Mo₂VReS₈ (molybdenum vanadium rhenium sulfide) (P6̄m2) / r²SCAN+rVV10 / DOS within ~0.4 eV of EF 0.256 states/eV per atom / spin polarisation of the electronic states near the Fermi level 14.32 % / highest spin magnetic moment among all atomic sites 0.801 μB
Ge₂SbAsSe₅ (P3m1) / rev-vdW-DF2 / heat of formation -0.2 eV atom⁻¹
Hg₃AsSe₄I, 2D sheet / DFT (PBEsol) (remark: doubtful) / CBM depth below vacuum 3.9 eV
ordered SnS₀.₂Te₀.₈ (I4/mmm) / DFT (PBE) / heat of formation -0.3 eV atom⁻¹
Ni (Fm-3m) / LAK / DOS within ~0.2 eV of EF 1.081 states/eV per atom / average band velocity magnitude at EF 3.845 10⁵ m/s / spin polarisation of the electronic states near the Fermi level -77.32 % / highest spin magnetic moment among all atomic sites 0.809 μB; vs expt.: ordered moment = 0.6 μB (fcc, for Ni, 0 K, neutron diffraction)
ThCu₂H₂ (thorium copper hydride) (P6/mmm) / PET-OMat-S (machine-learned potential) / heat of formation -0.3 eV atom⁻¹
ordered W₀.₅Mo₀.₅ (Cmmm), (100) plane strained biaxially by +2% / vdW-DF-cx (remark: doubtful: it includes the strain energy of another functional's geometry) / E_strain 20.45 meV/atom
ordered MnSb₀.₅As₀.₅ (P6̄m2) / r2SCAN meta-GGA (remark: doubtful: it includes the strain energy of another functional's geometry) / heat of formation -0.2 eV atom⁻¹
Sn₃SSe₂ (I4/mmm) / PET-OMat-S (machine-learned potential) / heat of formation -0.4 eV atom⁻¹
AlGaS₃ (aluminum gallium sulfide) (R32) / SCAN / calculated minimum vertical band gap 2.044 eV
TiO₂ (titanium oxide) (P3₁21) / GW (G0W0@PBE) / calculated band gap Eg 5.6 eV; vs expt.: TiO2 (phase not stated): band gap = 3.0 eV (298 K)
MnGeO₃ (R3c), (0001) plane strained biaxially by -3.6% / MACE-MPA-0 (machine-learned potential) / E_strain 34.27 meV/atom / mean in-plane stress (negative in compression) -14.66 GPa
GeSi₂O₆ (C222) / PBE0@PBE / calculated minimum vertical band gap 7.203 eV
intermetallic PdNiIn₃ (P3m1), +0.75% axial strain in the [112̄0] direction / DFT (PBEsol) / a-axis lattice constant 4.436 Å / c-axis length 5.419 Å / crystal density 9.113 g/cm³ / average nearest-neighbor distance ⟨dNN⟩ 2.676 Å / shortest Ni nearest-neighbour distance 2.639 Å / longest Ni–X distance (X = first-shell neighbor) 3.022 Å
SnSi₆C (Cm) / PET-OMat-S (machine-learned potential) / B0 90 GPa
L12 Fe₃Au / DFT (PBEsol) / net spin moment 1.9 μB per atom
NbW2Mo (P2/m), +2% biaxial strain in the (001) plane, other dimensions held / r2SCAN meta-GGA / DOS within ~0.2 eV of EF 0.392 states/eV per atom / average band velocity magnitude at EF 7.554 10⁵ m/s / E_strain 22.90 meV/atom / mean in-plane stress (negative in compression) 11.10 GPa
beta-FeSe (P4/nmm) / DFT-LDA (remark: doubtful: the cells may be in different spin or electronic states, so their differences needn't come from the stated change) / elastic stiffness coefficient c44 24.13 GPa
Rb₃CuO₂ (rubidium copper oxide) (R3̄c) / DFT (PBE) / crystal density 3.968 g/cm³ / average nearest-neighbor distance ⟨dNN⟩ 2.371 Å / a-axis lattice constant 8.220 Å / c-axis length 15.10 Å / mean distance between the copper site and the 2 closest atoms 1.823 Å
PbZrO₃ (lead zirconium oxide) (Amm2) / DFT (PBE) / volume per atom 15 Å³/atom; vs expt.: volume = 14.36 Å³/atom (diffraction)
Au₅HI₄ (I4/mmm) / rVV10 (remark: doubtful: the cell is unstable against strain in DFT) / elastic stiffness coefficient c11 15.79 GPa / elastic stiffness coefficient c12 18.42 GPa / elastic stiffness coefficient c13 21.33 GPa / elastic stiffness coefficient c33 65.23 GPa / elastic stiffness coefficient c44 -8.23 GPa
orthorhombic ZnSiN₂ (Pna2₁), +2% biaxial strain in (010), no Poisson relaxation / DFT (PBE) / calculated band gap Eg 2.9 eV
Nb2W2Se7Te (Cm), +3% biaxial strain in the (100) plane, other dimensions held / PBE+D3(BJ) (remark: doubtful) / DOS within ~0.4 eV of EF 0.456 states/eV per atom
WAlN (tungsten aluminum nitride) (P4/nmm) / optB88-vdW / DOS within ~0.2 eV of EF 0.279 states/eV per atom
InGaSb2 (P3m1) / DFT (PBEsol) / Hill shear modulus 23.12 GPa / Young's modulus (Voigt–Reuss–Hill average) 59.43 GPa / elastic stiffness coefficient c11 78.20 GPa / elastic stiffness coefficient c12 32.83 GPa / elastic stiffness coefficient c13 23.84 GPa / elastic stiffness coefficient c33 97.99 GPa
tetragonal SiS₂ (I4̄2d), +1.5% biaxial strain in (001), no Poisson relaxation / DFT-LDA / calculated band gap Eg 2.8 eV
PdTa2S3Se3, sheet / DFT (PBE) / DOS within ~0.2 eV of EF 0.145 states/eV per atom
Sr₃Hf₂SnO₉ (strontium hafnium tin oxide) (P3̄m1), +1.6% biaxial strain in (0001), no Poisson relaxation / PET-OMAD-S (machine-learned potential) / E_strain 8.019 meV/atom / mean in-plane stress (negative in compression) 5.675 GPa
ordered MoS₀.₅Se₀.₅Te (P3m1), (0001) plane strained biaxially by -1.5% / SevenNet-0+D3(BJ) (machine-learned potential) / E_strain 5.992 meV/atom / mean in-plane stress (negative in compression) -3.042 GPa
BaPbSn2O6 (P4/mmm) / DFT (PBEsol) / calculated band gap Eg 1.2 eV
Pb₂AsVO₆ (P4/mmm) / DFT (PBE) (remark: doubtful: it includes the strain energy of another functional's geometry) / heat of formation -1.4 eV atom⁻¹
Mg₂GeO₂Se₂ (Cm) / HSE06@PBE / calculated band gap Eg 1.6 eV